Computed values

## Cs₆K₂O [I4/mmm]
r2SCAN+rVV10 results
volume: 82.6 A^3/atom

## Hf₂In₅C [R-3m]
r2SCAN+rVV10 results
volume: 21.4 A^3/atom

## MgPtI₆ [P-31m]
r2SCAN+rVV10 results
volume: 36.8 A^3/atom

## CaGaSiH [P3m1]
r2SCAN+rVV10 results
volume: 16.8 A^3/atom
experiment: volume = 17.26 Å³/atom (diffraction)

## Cs3NaO [P63/mmc]
r2SCAN+rVV10 results
volume: 53.6 A^3/atom

## CaSc₂S₄ [Cmcm]
r2SCAN+rVV10 results
volume: 20.6 A^3/atom
experiment: CaSc2S4 (Pnma): volume = 20.63 Å³/atom (diffraction)

## CsPbI₃ [P6₃/mmc]
r2SCAN+rVV10 results
volume: 47.0 A^3/atom
experiment: CsPbI3 (Pnma): volume = 44.51 Å³/atom (295 K, diffraction)

## Bi2HgO4 [C2/m]
r2SCAN+D4 results
volume: 17.2 A^3/atom

## LiTi₂WIn₂ [P4/mmm]
r2SCAN results
volume: 17.7 A^3/atom

## AgNb₂S₄ [P3m1]
rev-vdW-DF2 results
volume: 18.7 A^3/atom

## TbHgPb [Cmmm]
r2SCAN results
volume: 26.4 A^3/atom

## Tc₃Si₂ [I4/mmm]
r2SCAN results
volume: 13.0 A^3/atom